Calculations on half-Heusler ZnLiSb with r2SCAN yield a total magnetic moment per atom of 0.00 μB per atom.

With AFQMC on cohesion (against r2SCAN), we obtain for BeB2C2 (Cc) a cohesive energy correction ΔE_coh from AFQMC of -0.18 eV/atom.

Calculations on ZrAl (R-3m) with r2SCAN yield a ΔHf of -0.54 eV/atom. Experiment gives ZrAl (Cmcm) a formation enthalpy of -106 kJ/mol (Knudsen effusion).

With r2SCAN, we obtain for Li3Ge2Si4N9 (Cm) a ΔHf of -1.01 eV/atom.

Calculations on rock-salt YN with PBE yield a bulk modulus K of 159 GPa.

Calculations on Ta2SrK2O7 (I4/mmm) with r2SCAN+rVV10 yield a ΔHf of -3.06 eV/atom.

Calculations on Mo2K3Cl9 (P6_3/m) with r2SCAN+U+rVV10 yield a V/N of 26.5 Å3/atom. In the lab, Mo2K3Cl9 (P63/m) shows a volume of 25.91 Å³/atom (diffraction).

With r2SCAN, we obtain for Rb3As (P6_3/m) a calculated electronic band gap of 0.00 eV.